With PET-OMat-S (machine-learned potential), we obtain for Au2SnInSb [P3m1, No. 156] a bulk modulus of 59 GPa.
With DFT-HSE06, we obtain for MgCd2HgSSe3 [Pm, No. 6] a calculated band gap of 1.44 eV.
Calculations on Ta2VGe6 [C222] with DFT-PBEsol yield a density of states within about 0.2 eV of the Fermi level of 0.454 states/eV per atom, a shear modulus (Hill average) of 114.5 GPa, a Young's modulus (Hill average) of 277.4 GPa, a Poisson's ratio (Hill average) of 0.211, a longitudinal speed of sound in a polycrystal of 5.534 km/s and a transverse speed of sound in a polycrystal of 3.349 km/s.
Calculations on InGa3N3As [Cm, No. 8] (+2% biaxial strain in the (010) plane) with PET-OMat-S (machine-learned potential) yield an energy relative to the unstrained cell of 7.253 meV/atom and a mean in-plane stress, positive in tension of 3.778 GPa.
With r²SCAN0+SOC, we obtain for MgSnO3 [Pnma, No. 62] a volume of 10.7 Å³ per atom.
Calculations on Zr3MoRu2 [P4/mmm] with LAK yield a density of states within about 0.2 eV of the Fermi level of 0.653 states/eV per atom.
When PdSe (P42/m) at ambient pressure is measured, the density is 7.8 g/cm³. With DFT-PBEsol, we obtain for PdSe [P42/mmc, No. 131] (at 1.5 GPa) a lattice constant a of 3.615 Å, a lattice constant c of 6.427 Å, a density of 7.333 g/cm³, a mean distance to the nearest neighbour of 2.418 Å, a shortest distance from Pd to its first shell of neighbours of 2.418 Å and a longest distance from Pd to its first shell of neighbours of 2.418 Å.
Calculations on GaSiSb [P-3m1] with DFT-HSE06 yield an elastic constant C44 of 38.15 GPa, a Poisson's ratio (Hill average) of 0.228, a Vickers hardness (empirical estimate) of 6.333 GPa, a longitudinal speed of sound in a polycrystal of 5.024 km/s, a transverse speed of sound in a polycrystal of 2.982 km/s and an elastic Debye temperature of 332.9 K.
With DFT-PBEsol, we obtain for Mg2RuInGa2 [C2/m, No. 12] a bulk modulus of 91 GPa.
With GFN1-xTB (tight binding), we obtain for GaB3N3P [R3m, No. 160] a volume of 8.9 Å³ per atom.
With DFT-PBEsol, we obtain for Sr2La2Ag2Se5S [C2/m, No. 12] an electron effective mass of 0.42 electron masses.
When Sn (alpha-Sn, diamond structure, Fd-3m) is measured, the highest zone-centre phonon is 197 cm⁻¹ (film, Raman spectroscopy). Calculations on alpha-Sn [Fd-3m] (+0.5% biaxial strain in the (110) plane) with DFT-PBEsol (remark: without LO-TO splitting) yield a highest zone-center phonon of 182 cm⁻¹.